{"compound": "Zr3MnO", "space_group": "Pm-3m", "system": "-1% uniaxial strain along [110]", "method": "PBEsol+U", "remark": "doubtful", "elastic strain energy [meV per atom]": 0.857, "uniaxial normal stress (compression negative) [GPa]": -1.470}
{"compound": "CdI2-type silicon disulfide", "system": "[11-20] axis strained uniaxially by +1.5%", "method": "optB88-vdW", "theoretical direct band gap [eV]": 1.934}
{"compound": "BaNbRhAs2", "space_group": "I-4m2", "method": "r2SCAN", "remark": "doubtful", "ρ(300 K) [micro-ohm cm]": 163.1}
{"compound": "RuRhPtAl3", "space_group": "Amm2", "method": "PBEsol", "bulk modulus [GPa]": 215}
{"compound": "Pb4ZnS3Se2", "space_group": "I4mm", "method": "LDA", "formation energy [eV/atom]": -0.51}
{"compound": "anatase-type zirconia", "system": "at 8 GPa", "method": "N12", "atomic volume [Å³ per atom]": 13.5, "measured": "ZrO2 (P21/c) at ambient pressure: volume = 11.73 Å³/atom (298 K, diffraction)"}
{"compound": "Na2TiTeO6", "space_group": "Fm-3m", "method": "mBEEF", "formation energy [eV/atom]": -2.15}
{"compound": "AgLaRu2Ge2", "space_group": "P4mm", "method": "rev-vdW-DF2", "theoretical VBM–CBM gap [eV]": 0.00}